PET-MAD-S 1.6 (machine-learned potential) predicts that Ga2Cu2STe3 (C2) (+2% biaxial strain in the (001) plane) has a frequency of the lowest Γ-point optical mode (negative values denote imaginary frequencies) of 63.70 cm^-1. PET-MAD-S 1.6 (machine-learned potential) predicts that La2SrS2F4 (I4/mmm) (+1% biaxial strain in the (001) plane) has a frequency of the lowest Γ-point optical mode (negative values denote imaginary frequencies) of 68.41 cm^-1. PBEsol predicts that eta-Ti3N2 has a frequency of the lowest Γ-point optical mode (negative values denote imaginary frequencies) of 139.8 cm^-1. PBEsol predicts that wurtzite ZnTe (P63mc) (+3.38% shear strain between [1-100] and [11-20]) has a frequency of the lowest Γ-point optical mode (negative values denote imaginary frequencies) of 39.77 cm^-1, a lattice thermal conductivity (κxx + κyy + κzz)/3 at 300 K of 16.22 W/(m K), a κL perpendicular to c at 300 K of 16.45 W/(m K), a κL,c(300 K) of 15.76 W/(m K) and an average lattice thermal conductivity of the isotopically pure crystal at 300 K of 16.80 W/(m K). Measurements on unstrained ZnTe (F-43m) find a thermal conductivity of 18 W/(m K) (300 K) and a thermal conductivity of 0.18 W/(cm K) (300 K, lattice part).